Calculated properties

crystal  space group  case  functional  remark  result  experimental value
rock-salt BaTe  Fm-3m  -  PBE  doubtful: it includes the strain energy of another functional's geometry  E_form -1.8 eV per atom  formation enthalpy = -64.4 kcal/mol (298 K)
L11 NiCu  R-3m  (10-10) surface, 5.7 Å film  PBEsol  -  E_surf 2.3 J/m^2  -
TiAu4  C2/m  Mn substituting for Ti, 1 in 6  PBE  -  DOS within ~0.4 eV of EF 0.437 states/eV per atom; DOS spin polarization near EF 6.02 %; total spin moment per cell 4.731 μ_B; largest local spin magnetic moment μ_spin 4.138 μ_B  -
tetragonal LaMn2Si2 (lanthanum manganese silicide)  I4/mmm, no. 139  (101) slab, 7.5 Å thick film  PBE  -  ⟨dNN⟩ 2.475 Å; z_max − z_min of the slab's atomic positions 6.212 Å; separation of the closest pair of atoms 2.300 Å  -
monoclinic ZrWO4 (zirconium tungsten oxide)  Pc, no. 7  -  PBEsol  -  mean atomic volume 11 Å³/atom  -
hexagonal MgZn2O3 (magnesium zinc oxide)  P63mc, no. 186  Mn at the Zn position (site 2 of 2), 1 out of 12  PBE  -  cell parameter a 3.299 Å; length of lattice vector c 15.76 Å; average distance from the dopant site to its 4 nearest neighbors 2.054 Å; volume change per atom 0.463 %  -
2H delafossite CuInO2(11-20) surface  -  6.7 Å thick film  PBEsol+D3  -  calculated smallest direct gap 0.320 eV  -
monoclinic InSb3Te6  Pm, no. 6  -  PET-OMAD-S+D3(BJ) (machine-learned potential)  -  lowest zone-center optical phonon frequency (negative if imaginary) 48.70 1/cm  -
Ta6SnPb  Pm-3  -  PBEsol  -  cell parameter a 5.286 Å  -
In8As3PSb4  P3m1  -  PET-OMAD-S (machine-learned potential)  -  C44 17.58 GPa; frequency of the highest optical mode at Γ in the computed cell 292.5 1/cm; ΔE_mix vs. P3m1 In2PSb and P3m1 In2AsSb -0.313 meV per atom  -
trigonal PbSiC2(11-20) surface  P3m1, no. 156  5.1 Å thick film  PBE  -  E_surf 0.8 J/m^2  -
Nb2Cr2CN  P4mm  Ti substituting for Cr (next to 1 C), 1 in 8  PBE  -  DOS within ~0.4 eV of EF 0.491 states/eV per atom  -
orthorhombic Ag6SnSb (silver tin antimonide)  Pmm2, no. 25  neutral Sb on the Ag site (site 3 of 4), 32 atoms per supercell, pure elements as reference  AM05  doubtful: it includes the strain energy of another functional's geometry  formation energy E_f 0.6 eV  -
trigonal TiAlN2 (titanium aluminum nitride)  P3m1, no. 156  -  LDA  -  DOS within ~0.2 eV of EF 0.581 states/eV per atom; average Fermi velocity 1.848 10⁵ m/s  -
K2NiF4-type Sr2VO4(001) surface  -  6.3 Å thick film  r²SCAN+rVV10  -  vacuum work function 2.0 eV  -
PbSn3O4  Amm2  sheet, 1 layer  LDA  doubtful  VBM depth below vacuum 5.3 eV  -
orthorhombic ordered CdSe0.5S0.5(100) surface  Pmn21, no. 31  6.4 Å thick film  PET-MAD-S 1.6+D3(BJ) (machine-learned potential)  -  E_surf 0.6 J/m^2  -
β-InSe  -  two-dimensional (2D) nanosheet, N = 3 layers  PET-MAD-S 1.6+D3(BJ) (machine-learned potential)  -  energy of cleavage 0.3 J/m^2  -
cubic double perovskite Sr2AlTaO6  -  neutral Sr on the Ta site, 40 atoms per supercell, pure elements as reference  SevenNet-l3i5 (machine-learned potential)  -  formation energy E_f 10.2 eV  -
β-Si3N4  P63/m  -  SCAN  doubtful: it includes the strain energy of another functional's geometry  E_form -1.3 eV per atom  formation enthalpy = -828 kJ/mol (powder, 298.15 K, fluorine combustion calorimetry)
trigonal ordered Na0.5Li2.5P(11-20) surface  P3m1, no. 156  10.8 Å thick film  HSE06  -  calculated smallest direct gap 1.837 eV  -
cubic BaZrO3  -  Sc at the Zr position, 1 out of 8  PBEsol  doubtful  total spin moment per cell 0.004 μ_B; largest local spin magnetic moment μ_spin 0.000 μ_B  -
t-ZrO2  -  Sc at the Zr position, 1 out of 8  r²SCAN  -  substitution energy 3.1 eV  -
rhombohedral InAlO3 (indium aluminum oxide)  R32, no. 155  -  PBEsol  -  cell parameter a 5.192 Å; length of lattice vector c 13.61 Å  -
triclinic ordered Si1.5Sn0.25Ge0.25C  P1, no. 1  -  MACE-MPA-0 (machine-learned potential)  -  polycrystalline shear modulus in the Voigt-Reuss-Hill approximation 56.36 GPa; aggregate Young's modulus Y (VRH) 147.7 GPa; frequency of the highest optical mode at Γ in the computed cell 635.2 1/cm; Voigt-Reuss-Hill Poisson ratio ν_VRH 0.311; polycrystalline longitudinal sound velocity 7.144 km s⁻¹; isotropic aggregate VS 3.744 km s⁻¹  -
monoclinic ordered Al0.5In0.5B5As6  Cm, no. 8  -  r²SCAN  doubtful: it includes the strain energy of another functional's geometry  ΔE_mix vs. Pm AlB5As6 and Pm InB5As6 1.454 meV per atom  -
monoclinic TiIrSi2 (titanium iridium silicide)  P21/m, no. 11  (010) slab, 8.0 Å thick film  PBEsol  -  DOS within ~0.2 eV of EF 0.620 states/eV per atom  -
B1 ScS  -  -  PBE  -  DOS within ~0.4 eV of EF 0.529 states/eV per atom  -
rhombohedral ordered In0.5Al0.5As  R3m, no. 160  neutral Al vacancy (site 1 of 2), 32-atom supercell  PBEsol  -  average outward movement of the atoms coordinating the defect site -0.258 Å; displacement d_max of the most displaced host atom 0.768 Å  -
rhombohedral ordered GaP0.5As0.25Sb0.25(11-20) surface  R3m, no. 160  8.0 Å thick film  PBEsol  -  ⟨dNN⟩ 2.399 Å; z_max − z_min of the slab's atomic positions 7.282 Å; separation of the closest pair of atoms 2.321 Å  -
trigonal ordered SnTe0.25S0.75Se  P3m1, no. 156  two-dimensional (2D) nanosheet, layer count 1  optB86b-vdW  -  electron affinity 5.4 eV  -
wurtzite GaSb  P63mc, no. 186  -  PBE  doubtful: the gap is so narrow that the bands may be crossed or inverted  calculated smallest direct gap 0.139 eV  GaSb (P63mc): band gap = 0.84 eV (nanostructure, monochromated valence EELS onset)